Simulation summary

With GGA-PBEsol, we obtain for the (11-20) surface of InAlAsSb in R3m (6.5 Å film) a mean NN distance of 2.574 Å, a film thickness measured between the outermost atomic centers of 5.188 Å and a minimum nearest-neighbour distance of 2.464 Å.
Calculations on a gallium dopant on a tin site (Ga_Sn) (site 2 of 2) in Sn2SiGe3 in P3m1 (1 out of 8) with optB88-vdW (remark: doubtful: it includes the strain energy of another functional's geometry) yield a substitution energy of -0.16 eV.
With r²SCAN, we obtain for RbBSe3 in P2_1/c an average volume per atom of 27.7 A^3/atom. Experimentally, RbBSe3 (P21/c) has a volume of 26.77 Å³/atom (diffraction).
With GGA-PBE, we obtain for Ga6PAs2Sb3 in Pm a calculated E_gap of 0.00 eV.